How well do first-principles methods describe C40 TaSi2 (P6422)?

### C11
| source | value | notes |
|---|---|---|
| r²SCAN | 383 GPa | calculated |
| GGA-PBEsol | 382.3 GPa | calculated |
| GGA-PBE | 357.1 GPa | calculated |
| HSEsol | 408.8 GPa | calculated |
| HSE | 390.2 GPa | calculated |
| PET-OMAD-S (machine-learned potential) | 338.7 GPa | calculated |
| PET-OMat-S (machine-learned potential) | 337.2 GPa | calculated |
| lab | 375.3 GPa | resonant ultrasound spectroscopy |

### C44
| source | value | notes |
|---|---|---|
| PET-OMat-S (machine-learned potential) | 120.4 GPa | calculated |
| GGA-PBEsol | 140.4 GPa | calculated |
| r²SCAN | 149.2 GPa | calculated |
| GGA-PBE | 135.9 GPa | calculated |
| HSE | 153.4 GPa | calculated |
| PET-OMAD-S (machine-learned potential) | 119.8 GPa | calculated |
| HSEsol | 157.8 GPa | calculated |
| lab | 143.7 GPa | resonant ultrasound spectroscopy |

### Thermal expansion at 300 K
| source | value | notes |
|---|---|---|
| r²SCAN | 7.2 10⁻⁶/K | calculated |
| lab | 8.8 10⁻⁶/K | 298 K |
| lab | 9 10⁻⁶/K | hexagonal, 273 to 1273 K |
| lab | 8.9 10⁻⁶/K | 293 to 1273 K |
| lab | 8.41 10⁻⁶/K | ceramic, mean up to 1700 K |